How well do first-principles methods describe C5H6CdCl3N3O2 (C2/c)?

Volume: calculated: r2SCAN+rVV10 12.87 Å³/atom | expt.: 13.59 Å³/atom (150 K, diffraction)